First-principles data

Task: estimate the PBEsol result for orthorhombic Ni1 V2 (Fmmm) ((010) plane strained biaxially by +1%) (remark: without LO-TO splitting).
Answer: highest zone-center phonon 282 cm-1

Q: What does PET-OMAD-S+D3(BJ) (machine-learned potential) give for tetragonal Ba2 S1 Te1 (P4/mmm) (remark: without LO-TO splitting)?
A: The highest zone-center phonon is 145 cm-1.

Task: estimate the HSE06 result for cubic Fe1 V3 (Pm-3n) (remark: without LO-TO splitting).
Answer: highest zone-center phonon 372 cm-1

Task: estimate the r2SCAN result for TiNb2Au9 (P-3m1) (remark: without LO-TO splitting).
Answer: highest zone-center phonon 165 cm-1

Task: estimate the r2SCAN result for orthorhombic As2 Mg1 (Pna2_1) (remark: without LO-TO splitting).
Answer: highest zone-center phonon 315 cm-1

Task: estimate the r2SCAN result for trigonal Ag2 Pd1 (P-3m1) (remark: without LO-TO splitting).
Answer: highest zone-center phonon 177 cm-1

Task: estimate the r2SCAN+rVV10 result for orthorhombic Cd4 S1 Se1 Te2 (Pmm2) (remark: without LO-TO splitting).
Answer: highest zone-center phonon 233 cm-1

Q: What does MACE-MPA-0 (machine-learned potential) give for rhombohedral As1 B1 In1 N1 (R3m) (remark: without LO-TO splitting)?
A: The highest zone-center phonon is 908 cm-1.

Task: estimate the r2SCAN result for tetragonal K2 Se4 Ta1 Tl1 (I-42m) (remark: without LO-TO splitting).
Answer: highest zone-center phonon 271 cm-1

Q: What does HSE06 give for triclinic Al1 In1 S5 Te1 (P1) (cell parameters taken from InGaTeS5) (remark: without LO-TO splitting)?
A: The highest zone-center phonon is 487 cm-1.

Task: estimate the PET-OMat-S (machine-learned potential) result for tetragonal Al3 Pt1 Ru2 (P4/mmm) (remark: without LO-TO splitting).
Answer: highest zone-center phonon 352 cm-1

Q: What does MACE-MPA-0 (machine-learned potential) give for ScZrIn (I4mm) (remark: doubtful: it relaxed to a cell whose proportions differ from the given one's by over 8%; without LO-TO splitting)?
A: The highest zone-center phonon is 180 cm-1.

Q: What does EAM (force field) give for tetragonal Ag4 Au1 (I4/m) (at 5 gigapascals) (remark: without LO-TO splitting)?
A: The highest zone-center phonon is 178 cm-1.

Q: What does PBEsol give for wurtzite AlN (P63mc) (+2.25% shear strain between [0001] and [1-100]) (remark: without LO-TO splitting)?
A: The highest zone-center phonon is 715 cm-1.
Experiment gives AlN (F-43m) a highest zone-centre phonon of 646 cm⁻¹ (film, infrared spectroscopic ellipsometry).

Task: estimate the PET-OMAD-S (machine-learned potential) result for wolframite-type MgWO4 (P2/c) (remark: without LO-TO splitting).
Answer: highest zone-center phonon 896 cm-1
Measurements on it find a highest zone-centre phonon of 916.8 cm⁻¹ (wolframite, single crystal, Raman scattering).

Q: What does r2SCAN give for tetragonal Al2 Sr1 Zn2 (P4/mmm) (remark: without LO-TO splitting)?
A: The highest zone-center phonon is 282 cm-1.

Q: What does PBEsol give for LiCa2PO (P4/mmm) (remark: without LO-TO splitting)?
A: The highest zone-center phonon is 480 cm-1.

Q: What does PET-OMAD-S (machine-learned potential) give for hexagonal N1 Sc1 (P-6m2) (remark: without LO-TO splitting)?
A: The highest zone-center phonon is 308 cm-1.
Measurements on N1 Sc1 (Fm-3m) find a highest zone-centre phonon of 340.7 cm⁻¹ (film, spectroscopic ellipsometry).

Task: estimate the PBEsol result for In4As3Sb (R3m) (remark: without LO-TO splitting).
Answer: highest zone-center phonon 213 cm-1

Q: What does PBEsol give for monoclinic Al1 Ga3 Ge1 O8 (Cm) (remark: without LO-TO splitting)?
A: The highest zone-center phonon is 800 cm-1.

Q: What does PBEsol give for rhombohedral Ga2 Pt2 Sc1 Zn2 (R-3m) (remark: without LO-TO splitting)?
A: The highest zone-center phonon is 267 cm-1.

Task: estimate the r2SCAN result for trigonal Al2 Ga1 N3 (P31m) (remark: without LO-TO splitting).
Answer: highest zone-center phonon 729 cm-1

Q: What does r2SCAN give for monoclinic Br1 I2 In1 Pb1 (Cm) (remark: without LO-TO splitting)?
A: The highest zone-center phonon is 133 cm-1.

Task: estimate the PET-OMat-S (machine-learned potential) result for Mg4VO5 (I4/m) (remark: not the ground state; without LO-TO splitting).
Answer: highest zone-center phonon 522 cm-1

Task: estimate the PBEsol result for CuNbO3 (C2/m) (-2% biaxial strain in the (001) plane) (remark: without LO-TO splitting).
Answer: highest zone-center phonon 876 cm-1

Q: What does PBEsol give for orthorhombic Br4 Cs3 Fr1 (Cmmm) (remark: without LO-TO splitting)?
A: The highest zone-center phonon is 84 cm-1.

Q: What does PET-OMAD-S (machine-learned potential) give for tetragonal Cu1 Ru1 (P4/mmm) (remark: without LO-TO splitting)?
A: The highest zone-center phonon is 248 cm-1.

Task: estimate the r2SCAN result for tetragonal Co1 Fe1 Sb1 (P4/nmm) (remark: without LO-TO splitting).
Answer: highest zone-center phonon 257 cm-1

Q: What does PBEsol give for B19 TiPt (remark: without LO-TO splitting)?
A: The highest zone-center phonon is 258 cm-1.

Task: estimate the r2SCAN+D3(BJ) result for 1T-TaSe2 (P-3m1) (uniaxial strain ε = -1.6% along [11-20]) (remark: without LO-TO splitting).
Answer: highest zone-center phonon 272 cm-1

Task: estimate the MACE-MPA-0 (machine-learned potential) result for tetragonal Ag1 Ga2 La1 Zn1 (I-4m2) (remark: without LO-TO splitting).
Answer: highest zone-center phonon 204 cm-1

Task: estimate the PBEsol result for cubic Mo3 Ti1 (Fm-3m) (remark: without LO-TO splitting).
Answer: highest zone-center phonon 299 cm-1